Calculated properties

DFT (r2SCAN) run on LaMg5Zn2 in #71 finished: mean atomic volume = 22.8 Å³ per atom
DFT (r2SCAN) run on MgNbN2 in #194 finished: mean atomic volume = 10.4 Å³ per atom
DFT (r2SCAN) run on Pt2Cd in #141 finished: mean atomic volume = 16.4 Å³ per atom
hybrid DFT (HSE06) run on monoclinic InVO4 in C2/m finished: mean atomic volume = 13.8 Å³ per atom; vs measured: InVO4 (Cmcm): volume = 13.53 Å³/atom (diffraction)
r2SCAN+rVV10 run on SrSc2O2 in I4/mmm finished: mean atomic volume = 23.3 Å³ per atom
DFT (r2SCAN) run on SrInGeH in #156 finished: mean atomic volume = 21.9 Å³ per atom
r2SCAN+U run on Fe7Ti3O15 in #9 finished: mean atomic volume = 10.4 Å³ per atom
r2SCAN+rVV10 run on BaMn2O4 in #57 finished: mean atomic volume = 13.0 Å³ per atom
DFT (r2SCAN) run on BaAl2Se4 in #66 finished: mean atomic volume = 29.3 Å³ per atom
DFT (r2SCAN) run on Y3Pt2Zn3 in Cmcm finished: mean atomic volume = 20.6 Å³ per atom
r2SCAN+rVV10 run on TlY3Te2 in #71 finished: mean atomic volume = 29.3 Å³ per atom
DFT (r2SCAN) run on Ag24RuSb7O32 in P1 finished: mean atomic volume = 13.9 Å³ per atom